[r2SCAN meta-GGA] fluorite CaF2: E_form = -4.25 eV/atom; vs experiment: formation enthalpy -290.2 kcal/mol (298 K)
[DFT (PBE)] Ce-Ta compound CeTa3 (space group Pm-3m, No. 221): E_form = 0.57 eV/atom
[r2SCAN+rVV10] elpasolite Cs2LiLaCl6 (space group Fm-3m, No. 225): E_form = -2.53 eV/atom
[r2SCAN meta-GGA] copper zinc sulfide (Cu2Zn2S3) (space group P3m1, No. 156): E_form = -0.51 eV/atom
[r2SCAN+rVV10] cubic LaH3: E_form = -0.70 eV/atom
[r2SCAN meta-GGA] zinc indium gallium oxide (ZnInGaO4) (space group R3m, No. 160): E_form = -1.88 eV/atom
[r2SCAN meta-GGA] Pt-Cu-Al compound Pt2CuAl (space group Fm-3m, No. 225): E_form = -0.70 eV/atom
[r2SCAN meta-GGA] LuSb2O4Cl (space group P4/mmm, No. 123): E_form = -2.19 eV/atom
[r2SCAN meta-GGA] rubidium copper sulfide (Rb2Cu9S6) (space group C2, No. 5): E_form = -0.46 eV/atom
[r2SCAN+rVV10] Sr-In-Bi compound SrIn2Bi2 (space group P63/mmc, No. 194): E_form = -0.47 eV/atom
[r2SCAN+rVV10] Rb3PSe4 (space group Pnma): E_form = -1.06 eV/atom
[DFT (PBE)] zirconium copper silicide (ZrCuSi2) (space group P4/nmm, No. 129): E_form = -0.54 eV/atom
[r2SCAN meta-GGA] YGaS2 (space group R-3m): E_form = -1.52 eV/atom
[optB86b-vdW] lead fluoride (PbF4) (space group I41/amd, No. 141): E_form = -1.93 eV/atom; vs experiment: PbF4 (I4/mmm): formation enthalpy -225.1 kcal/mol (single crystal, 298 K)
[r2SCAN+rVV10] Ba2OTe (space group R-3m, No. 166): E_form = -2.26 eV/atom
[r2SCAN meta-GGA] NiAs-type PtBi: E_form = -0.28 eV/atom
[r2SCAN meta-GGA] Zr-Cu-Al compound ZrCu4Al8 (space group I4/mmm, No. 139): E_form = -0.18 eV/atom
[r2SCAN meta-GGA] beryllium aluminum oxide (BeAl2O4) (space group Pnma, No. 62): E_form = -3.23 eV/atom; vs experiment: formation enthalpy -2301 kJ/mol (298 K, Kubaschewski's thermochemical tables)
[r2SCAN meta-GGA] rock-salt YSe: E_form = -2.01 eV/atom
[r2SCAN meta-GGA] protactinium iridium boride (PaIr3B2) (space group P4/mmm, No. 123): E_form = -0.31 eV/atom
[r2SCAN meta-GGA] NaInSe2 (space group R-3m): E_form = -1.01 eV/atom
[r2SCAN meta-GGA] YRh6P4 (space group P-6): E_form = -0.98 eV/atom
[r2SCAN+rVV10] CsCu(OH)2 (space group P21/c, No. 14): E_form = -1.11 eV/atom
[r2SCAN+rVV10] lanthanum rhodium silicide (LaRh3Si2) (space group Imma, No. 74): E_form = -1.12 eV/atom
[r2SCAN meta-GGA] RbMg(CO3)F (space group P-62m, No. 189): E_form = -2.45 eV/atom
[r2SCAN meta-GGA] Zr-Ga-Al-Sn compound Zr2GaAl2Sn (space group Pmma, No. 51): E_form = -0.43 eV/atom
[r2SCAN+rVV10] LiSnIO6 (space group P312, No. 149): E_form = -1.19 eV/atom
[r2SCAN meta-GGA] indium aluminum oxide (InAlO3) (space group R3m, No. 160): E_form = -2.54 eV/atom
[r2SCAN meta-GGA] CdSb2S4 (space group C2/m, No. 12): E_form = -0.43 eV/atom
[DFT (PBE)] CeRh3B2 (space group P6/mmm): E_form = -0.69 eV/atom
[r2SCAN meta-GGA] Ba3Cu2As2F2 (space group R-3m): E_form = -1.98 eV/atom
[r2SCAN+rVV10] rhombohedral YOCl: E_form = -3.50 eV/atom; vs experiment: YOCl (P4/nmm): formation enthalpy -3.472 eV/atom (powder, 298 K, solution calorimetry in 4 N HCl)